Compound	Space group	Case	experiment	Theory	Remark	Calculated band gap [eV]
CrFe5Ir2N2	I4/mmm	-	-	PBEsol	doubtful	0.00
Sb4GaNAs4	I-4	-	-	PBEsol	-	0.00
HfGaAs	P4/nmm	-	-	PBEsol	-	0.00
Mg2Hf2Ti	I4/mmm	-	-	mBEEF	-	0.00
Ca3CoC4	C2/m	+1% biaxial strain in the (100) plane	-	r²SCAN	-	0.00
Pb2Sn2SeTe3	R3m	-	-	rev-vdW-DF2	-	0.27
Cd4ZnS4Se	R3m	+2.4% biaxial strain in the (0001) plane	-	r²SCAN	-	1.41
YFe2GeSi	I4mm	-	-	r2SCAN+SOC	-	0.00
TaNbZn	P4/nmm	-	-	PBEsol	-	0.00
cubic perovskite KTO	-	-	band gap = 3.6 eV (n-type)	HSE06	-	3.50
Zr2N2O	C2/m	-	-	r2SCANh	-	3.23
MgCdPbZnSe4	I-4	+2% uniaxial strain along [110], other dimensions held	-	r2SCAN+SOC	-	1.38
In2GaAl3As6	C222	on the lattice of In2GaAl3Sb6	-	HSE06	-	0.00
TiRh	P2/m	-	TiRh (phase not stated): band gap = 0 eV (a metal, no gap)	HISS	-	0.00
AlGaN2	R3m	+1.6% biaxial strain in the (0001) plane, other dimensions held	-	LDA	-	2.58
ZrRu2Si	Fm-3m	-3% uniaxial strain along [001]	-	MGGAC	-	0.21
Hg2SnPbAs4	I-42m	-	-	PBEsol	-	0.00
ScZn2Ge	P4/mmm	-	-	HSE06	-	0.00
GaAl3N4	R3m	-1% biaxial strain in the (0001) plane	Al0.75Ga0.25N (alloy, wurtzite, P63mc): band gap = 5.25 eV (film, 300 K, deep-UV photoluminescence)	LDA	-	2.85
In3GaP2Sb2	Cm	at 2 GPa	-	rev-vdW-DF2	-	0.00
LiZrRuSb	F-43m	-	-	r²SCAN	-	1.48
Ca2MgN2	Cc	-	-	LDA	-	0.98
silver metaborate (AgBO2)	C2/m	-	-	HSE06	-	3.24
CdHgZnS3	Pmm2	-	-	HSE06	-	1.66
Sn4S5Se3	P3m1	-	SnS1.25Se0.75 (alloy, P-3m1): optical gap = 1.71 eV (300 K, piezoreflectance)	rVV10	-	0.66
GeSeH2	Cm	on the lattice of GeSH2	-	DD-RSH-CAM	-	2.74
MnFe2Pd3	P4/mmm	on the lattice of MnFe2Co3	-	PBEsol+SOC	-	0.00
yuanjiangite (AuSn)	-	-2.4% biaxial strain in the (0001) plane	unstrained AuSn (B8_1, P63/mmc): band gap = 0 eV (a metal, no gap)	HSE06	-	0.00
AgCuHgSnTe4	I-4	at 6 GPa	-	optPBE-vdW	-	0.00
Sc4Mo4Sn3Ge	I4mm	on the lattice of Sc4Nb4Sn3Ge	-	HSE12s+SOC	-	0.00
Cd3Ga3Bi3SeS2	Cm	-	-	r2SCAN+rVV10+SOC	-	0.00
MoIr5	Cmmm	-	-	r2SCAN+SOC	-	0.00